Computed values

CdZn5STe4Se in Cm
functional: DFT (PBEsol)
reciprocal of the direction-averaged inverse hole effective mass: 0.236 mₑ
G_VRH: 22.57 GPa
Young's modulus (Voigt–Reuss–Hill average): 59.26 GPa
Γ-point frequency of the computational cell's topmost phonon branch: 295.4 cm⁻¹
alloy formation enthalpy from the Cm parent compounds CdZn5SSe5 and CdZn5STe5: 9.756 meV/atom
Voigt-Reuss-Hill Poisson ratio ν_VRH: 0.313

orthorhombic intermetallic La4NiIn3 in Pmm2
functional: hybrid DFT (HSE06)
ΔHf: -0.48 eV atom⁻¹

tetragonal HfV3P2 (hafnium vanadium phosphide) in I4mm, +0.75% (110) biaxial strain
functional: PET-OMAD-S (machine-learned potential)
remark: without LO-TO splitting
ω_max(Γ): 406 cm⁻¹

Nb2WB6 in R-3m
functional: PET-MAD-S 1.6 (machine-learned potential)
ΔHf: -0.55 eV atom⁻¹

monoclinic Na2Pb2Se3 (sodium lead selenide) in C2/m
functional: hybrid DFT (HSE06)
computed direct band gap: 2.035 eV

tetragonal Cd4Bi2O (cadmium bismuth oxide) in I4/mmm
functional: DFT (r2SCAN)
mass per unit volume: 8.790 g cm⁻³
mean NN distance: 2.505 Å
unit cell dimension a: 4.778 Å
c lattice constant: 14.62 Å
avg. 1NN shell distance (Cd site): 2.364 Å

orthorhombic SiC in I212121, +0.5% (001) biaxial strain
functional: DFT (r2SCAN)
cell volume per atom: 11.1 Å³ per atom
measured: unstrained SiC (R3m): volume = 10.35 Å³/atom (diffraction)

Pt2Ni2CuRu3 in Fmmm, -1% biaxial strain in the (001) plane
functional: DFT (LDA)
DOS near EF (about ±0.2 eV): 1.498 states/eV per atom

Mn2PtPd in P4/mmm
functional: r2SCAN+rVV10
remark: not the ground state; doubtful: it includes the strain energy of another functional's geometry
ΔHf: -0.59 eV atom⁻¹

rhombohedral VAu3S3Se in R3m
functional: LDA+U
remark: without LO-TO splitting
ω_max(Γ): 374 cm⁻¹

rhombohedral BaIn2PbCl6 (barium indium lead chloride) in R3, lattice fixed to that of SrIn2PbCl6
functional: DFT (PBEsol)
remark: without LO-TO splitting
ω_max(Γ): 232 cm⁻¹

monoclinic intermetallic Co3IrNi in Cm
functional: DFT (r2SCAN)
cell volume per atom: 11.6 Å³ per atom

rhombohedral Zn4BeS4Te in R3m, under uniaxial strain of -1.2% in the [11-20] direction
functional: DFT (PBEsol)
minimum optical phonon frequency ω_min at the Γ point (imaginary modes negative): 34.17 cm⁻¹

tetragonal Bi2Na2O2SSe in P4mm, under uniaxial strain of +1.5% in the [001] direction
functional: DFT (LDA)
computed band gap: 0.88 eV

tetragonal intermetallic WNb2Al in P4/mmm
functional: PET-OMAD-S (machine-learned potential)
ΔHf: -0.13 eV atom⁻¹

trigonal CdZn2Se3 (cadmium zinc selenide) in P3m1, P = 1.5 GPa
functional: Stillinger-Weber (force field)
cell volume per atom: 23.7 Å³ per atom

orthorhombic YInN2 (yttrium indium nitride) in Pmn21
functional: TPSSh
computed direct band gap: 1.784 eV

monoclinic ordered MoSi0.5Ge1.5 in C2
functional: MACE-MPA-0 (machine-learned potential)
ΔHf: -0.18 eV atom⁻¹

LaSi3Ge2 in Imm2
functional: DFT (PBEsol)
K0: 85 GPa

BaTiO3 in Amm2, +1.5% shear strain between [010] and [001]
functional: DFT (PBEsol)
minimum optical phonon frequency ω_min at the Γ point (imaginary modes negative): -72.17 cm⁻¹
one-third of the trace of the high-frequency dielectric tensor: 6.061
static refractive index n(0) averaged over directions: 2.462
measured: unstrained BaTiO3 (P4mm): electronic permittivity = 5.8 (square of refractive index); unstrained BaTiO3 (orthorhombic, Amm2): refractive index = 2.395 (at 589 nm, least principal value)

cubic LiTiRhGe (lithium titanium rhodium germanide) in F-43m
functional: PET-MAD-S 1.6 (machine-learned potential)
isotropic aggregate VP: 5.410 km/s
transverse elastic wave velocity in the polycrystal: 2.697 km/s
ΘD (elastic): 376.1 K

cubic intermetallic NbRhCo4 in F-43m
functional: r2SCAN+SOC
net magnetization: 1.15 μ_B/atom

tetragonal ordered Fe3Sn0.5Ge0.5 in P4/mmm
functional: DFT (r2SCAN)
remark: without LO-TO splitting
ω_max(Γ): 285 cm⁻¹

tetragonal intermetallic La4Ag3Zn in P4/mmm, P = 8 GPa
functional: DFT (PBEsol)
remark: without LO-TO splitting
ω_max(Γ): 146 cm⁻¹

monoclinic NaLiCdO2 (sodium lithium cadmium oxide) in C2/m, +0.75% (001) biaxial strain
functional: evGW0@r2SCAN
computed direct band gap: 2.753 eV

Ti4ZrRh in P4/mmm
functional: DFT (PBEsol)
ΔHf: -0.28 eV atom⁻¹

cubic Ra2NaO6Br in Fm-3m, -0.5% (001) biaxial strain
functional: DFT (PBEsol)
minimum optical phonon frequency ω_min at the Γ point (imaginary modes negative): 91.22 cm⁻¹

cubic Cs2KMoI6 (cesium potassium molybdenum iodide) in Fm-3m
functional: hybrid DFT (HSE06)
cell volume per atom: 47.1 Å³ per atom

monoclinic ZnCu2SiO4 in C2/m
functional: BEEF-vdW
average electron effective mass: 0.49 mₑ

CaGeO3 perovskite in Pnma, -2.25% biaxial strain in the (100) plane
functional: DFT (r2SCAN)
strain energy per atom: 13.78 meV/atom
average of the two in-plane principal stresses (tension taken as positive): -9.769 GPa

MgCa2F6 in P-31m, -1.5% uniaxial strain along [0001]
functional: HSE06+BSE
binding energy Eb of the lowest-energy direct exciton: 1.515 eV
spectral position of the lowest-energy bright exciton: 7.494 eV
refractive index at 589 nm including excitonic effects: 1.512

Cs2ZnF5 in P4/mmm, +2% biaxial strain in the (001) plane
functional: DFT (r2SCAN)
minimum optical phonon frequency ω_min at the Γ point (imaginary modes negative): 54.18 cm⁻¹